Calculated properties

Formula, Symmetry, System, Theory, Remark, Net magnetic moment [μB per atom], experiment
monoclinic MnSbO₃, #15, in the ferromagnetic phase, GGA-PBE, -, 0.80, -
cubic Fe₄MnMgO₈, #216, -, r2SCAN meta-GGA, -, 1.07, -
cubic Co₄WTi, #216, -3% [110] uniaxial strain, GGA-PBE, -, 0.27, -
hexagonal NiPt₂EuGe₂, #194, -, PBE+U, -, 1.19, -
rhombohedral Cr₂PCl, #160, -, rev-vdW-DF2, -, 2.00, -
monoclinic Ta₂FeSr₃O₉, #5, -, PBE+U, -, 0.27, -
tetragonal In₂Mn₃Re₃C₂, #115, -4.5% biaxial (001) strain at constant perpendicular cell length, GGA-PBEsol, not the ground state, 0.52, -
monoclinic MnTiS₄, #14, -, WC, -, 0.32, -
orthorhombic VSe, #63, -, mBJ, -, 0.00, -
orthorhombic perovskite CrLaO₃, -, "AFM, alternating (110) planes", PBE+U, -, 0.00, -
PdPtNi6, Pmm2, -, GGA-PBEsol, -, 0.59, -
tetragonal FeLiAs, #129, using the MnFeAs cell parameters, GGA-PBEsol, -, 0.00, -
tetragonal FeAl₃Co₄, #123, +3% biaxial (100) strain at constant perpendicular cell length, PW91, -, 0.67, -
Fe7Pt8Ni, Cmmm, at 16 GPa, GGA-PBE, -, 1.46, -
orthorhombic CoKO₂, #67, (001) plane strained biaxially by +1%, DFT-LDA, -, 0.00, -
orthorhombic AlPtRhFe, #47, pressurized to 4.5 GPa, r2SCAN+rVV10, -, 0.98, -
Eu7Tl3C2, Cmmm, -, PBE+U, -, 4.25, -
orthorhombic MnLaSi₂, #63, (100) plane strained biaxially by +2.4%, RPBE, -, 0.48, "unstrained MnLaSi2 (Cmcm): saturation moment per atom 0.45 μB (powder, 4.2 K, magnetisation extrapolated to infinite field)"
AgNiP2O7, Cc, -, PBE+U, -, 0.09, -
MnZn3, Pm-3m, -, LDA+SOC, not the ground state, 0.52, -
Na2KVF6, Fm-3m, -, RPBE, -, 0.20, -
rhombohedral WCo₃Li₄O₈, #166, -, r2SCAN meta-GGA, -, 0.56, -
Co2Pd, P-3m1, -3% biaxial strain in the (0001) plane, GGA-PBE, -, 1.21, -
orthorhombic Al₆NiCoRu₄, #65, (001) plane strained biaxially by +1%, GGA-PBEsol, -, 0.03, -
tetragonal MnAl, #123, -, GGA-PBE, not the ground state, 0.00, -
Li2MgMn3O8, R-3m, -, r2SCAN meta-GGA, -, 0.64, "Li2MgMn3O8 (P4332): net moment 0.643 μB/atom (roughly, at 1.8 K, by magnetisation measurements, on a polycrystal)"
EuGaAl3, I-4m2, -1% biaxial strain in the (001) plane, GGA-PBEsol, -, 1.39, -
tetragonal Ni₃Co₃Li₂C₂, #115, -, GGA-PBEsol, -, 0.12, -
monoclinic Ag₃Fe₄MgO₈, #12, -, r2SCAN meta-GGA, -, 0.56, -
monoclinic CuNa₂F₄, #14, +2% [010] uniaxial strain, PBE+D4, -, 0.14, -
CrFeNi2, Pmmm, -, GGA-PBEsol, -, 0.00, -
TiTaO4, Cmmm, on the lattice of YTaO4, r2SCAN meta-GGA, -, 0.17, -